{"formula": "Sc3AlGaN5", "sg": "Cmcm", "xc": "LDA", "theoretical energy gap [eV]": 0.25}
{"formula": "ZnCdGa4O8 (zinc cadmium gallium oxide)", "sg": "F-43m", "xc": "PBE0@PBE", "theoretical energy gap [eV]": 4.34}
{"formula": "Li3AlGa2O6", "sg": "C2/m", "xc": "rSCAN", "theoretical energy gap [eV]": 2.66}
{"formula": "BiSbSe3", "sg": "R3m", "xc": "MS2", "remark": "doubtful: so small a gap may close between the k-points", "theoretical energy gap [eV]": 0.02}
{"formula": "GaAl2As3", "sg": "I-4m2", "case": "(100) surface, 4.0 Å film", "xc": "r2SCAN", "theoretical energy gap [eV]": 2.08}
{"formula": "ScAlO3 (scandium aluminum oxide)", "sg": "Cm", "xc": "HSE06", "theoretical energy gap [eV]": 4.90}
{"formula": "NaMgF3", "sg": "Pnma", "case": "(100) surface, 8.2 Å film", "xc": "PBEsol", "theoretical energy gap [eV]": 5.87}
{"formula": "stishovite (SiO2)", "xc": "HSE06@PBE", "theoretical energy gap [eV]": 7.16, "lab value": "optical gap = 8.75 eV (single crystal, 290 K, optical absorption threshold)"}
{"formula": "γ-GaSe", "sg": "R3m", "case": "sheet, thickness of 3 layers", "xc": "HSE06@PBE", "theoretical energy gap [eV]": 2.12, "lab value": "GaSe (R3m): band gap = 2.3 eV (film, doped, 3 layers, 77 K, Scanning tunnelling spectroscopy)"}
{"formula": "Al2AsSb", "sg": "P-4m2", "xc": "PBE", "theoretical energy gap [eV]": 1.11}
{"formula": "Li2SnGeN2O2", "sg": "Pc", "xc": "PBE+D3", "theoretical energy gap [eV]": 2.35}
{"formula": "anatase-type ZrO2(001) surface", "case": "13.3 Å slab", "xc": "PBEsol", "theoretical energy gap [eV]": 3.11, "lab value": "bulk ZrO2 (phase not stated): band gap = 5.8 eV (indirect)"}
{"formula": "CdV2O6 (cadmium vanadium oxide)", "sg": "C2/m", "case": "(010) facet, 3.6 Å slab", "xc": "HSE06", "theoretical energy gap [eV]": 4.14}
{"formula": "3R-WS2", "xc": "HSE06@PBE", "theoretical energy gap [eV]": 1.50, "lab value": "optical gap = 2.07 eV (3R)"}
{"formula": "L12 TiPt3(111) surface", "sg": "Pm-3m", "case": "6.8 Å slab", "xc": "PBEsol", "theoretical energy gap [eV]": 0.00}
{"formula": "LiNbS3 (lithium niobium sulfide)", "sg": "R-3", "xc": "HSE06@PBE", "theoretical energy gap [eV]": 1.90}
{"formula": "TaNbC2 (tantalum niobium carbide)", "sg": "C2/m", "case": "(100) facet, 17.8 Å slab", "xc": "PBEsol", "theoretical energy gap [eV]": 0.00}
{"formula": "CoRu intermetallic", "sg": "Cmcm", "case": "(001) facet, 11.7 Å slab", "xc": "r²SCAN+rVV10", "theoretical energy gap [eV]": 0.00}
{"formula": "M'-YTaO4(010) surface", "case": "11.1 Å slab", "xc": "r²SCAN+D3(BJ)", "theoretical energy gap [eV]": 4.71, "lab value": "YTaO4 (P2/c): optical gap = 5.1 eV (at an unstated temperature, from absorption and luminescence, on a powder)"}
{"formula": "WSSe", "sg": "R3m", "case": "sheet, thickness of 3 layers", "xc": "WC", "theoretical energy gap [eV]": 0.65, "lab value": "WSSe (R3m): optical gap = 1.77 eV (film, 1 layer, 295 K, micro-photoluminescence peak)"}
{"formula": "h-MgO", "sg": "P63/mmc", "xc": "rSCAN", "theoretical energy gap [eV]": 3.90, "lab value": "MgO (phase not stated): band gap = 7.8 eV (bulk value, approximate)"}
{"formula": "ZnTe", "sg": "P63mc", "case": "(10-10) surface, 11.1 Å film", "xc": "LDA", "theoretical energy gap [eV]": 1.38, "lab value": "bulk ZnTe (F-43m): band gap = 2.3 eV (bulk)"}
{"formula": "phenacite-type Ge3N4(0001) surface", "case": "4.6 Å slab", "xc": "PBE0@PBE", "theoretical energy gap [eV]": 2.30}
{"formula": "alpha-cristobalite-like CO2", "sg": "P41212", "case": "(001) surface, 8.5 Å film", "xc": "B3LYP", "theoretical energy gap [eV]": 7.95}